DFT results

[r2SCAN] CaCdO2 [P4/mmm]: energy of formation = -2.25 eV per atom
[r2SCAN] HfGd2O5 [No. 63]: energy of formation = -3.73 eV per atom
[r2SCAN] Ti8ON3 [No. 12]: energy of formation = -1.58 eV per atom
[r2SCAN+rVV10] ordered Sn0.5Si0.5Te [No. 6]: energy of formation = 0.02 eV per atom
[r2SCAN] AlPd2Ca [No. 194]: energy of formation = -0.80 eV per atom
[HSE06+D3] PbLiCl3 [No. 36]: energy of formation = -1.55 eV per atom
[HSE06] Sr2GeO4 [No. 33]: energy of formation = -2.58 eV per atom
[r2SCAN] TlRhSm4 [No. 216]: energy of formation = -0.54 eV per atom
[HSE06] MgB2C2 [No. 58]: energy of formation = -0.17 eV per atom
[r2SCAN] Ta3S2 [No. 39]: energy of formation = -0.88 eV per atom
[r2SCAN] K3CaB2O6 [No. 164]: energy of formation = -2.40 eV per atom
[r2SCAN] Pb4PtLi [No. 140]: energy of formation = -0.23 eV per atom
[r2SCAN+rVV10] AgReHf2 [No. 123]: energy of formation = -0.25 eV per atom
[r2SCAN+rVV10] NdLiCl4 [No. 88]: energy of formation = -2.53 eV per atom
[r2SCAN] Lu3AlO6 [R-3]: energy of formation = -3.71 eV per atom
[r2SCAN] HfSi2O6 [No. 15]: energy of formation = -3.23 eV per atom
[r2SCAN+U] Cu3Sr2O5 [No. 65]: energy of formation = -1.75 eV per atom
[r2SCAN+rVV10] Sn2InS4 [No. 166]: energy of formation = -0.54 eV per atom
[vdW-DF-cx] BiSc2Se [No. 166]: energy of formation = -1.20 eV per atom
[r2SCAN] InBiO2 [No. 194]: energy of formation = -1.36 eV per atom
[vdW-DF-cx] anti-PbCl2-type Cs2Se: energy of formation = -1.16 eV per atom
[r2SCAN] Ba2Te3 [No. 2]: energy of formation = -1.64 eV per atom
[optB86b-vdW] Al2MgSi2 [No. 164]: energy of formation = -0.03 eV per atom
[r2SCANh] Magnéli phase V5O9 [No. 2]: energy of formation = -2.76 eV per atom [experiment: formation enthalpy -3393 kJ/mol, or -2.512 eV/atom (powder, 298.15 K, combustion calorimetry)]
[vdW-DF3-opt2] Ta2CuTe4 [No. 6]: energy of formation = -0.27 eV per atom
[r2SCAN] CuK2P [No. 63]: energy of formation = -0.44 eV per atom
[HSE06+D3] rock-salt CdS: energy of formation = -0.70 eV per atom [experiment: CdS (P63mc): formation enthalpy -144 kJ/mol (298 K)]
[r2SCAN] Al3CuNb2 [No. 166]: energy of formation = -0.49 eV per atom
[r2SCAN] Pd5ScTe [No. 123]: energy of formation = -0.64 eV per atom
[r2SCAN] Ga3Zr [No. 139]: energy of formation = -0.51 eV per atom
[r2SCAN] Nb2LiO5 [No. 1]: energy of formation = -2.74 eV per atom
[r2SCAN+rVV10] MoSn3O6 [No. 15]: energy of formation = -1.71 eV per atom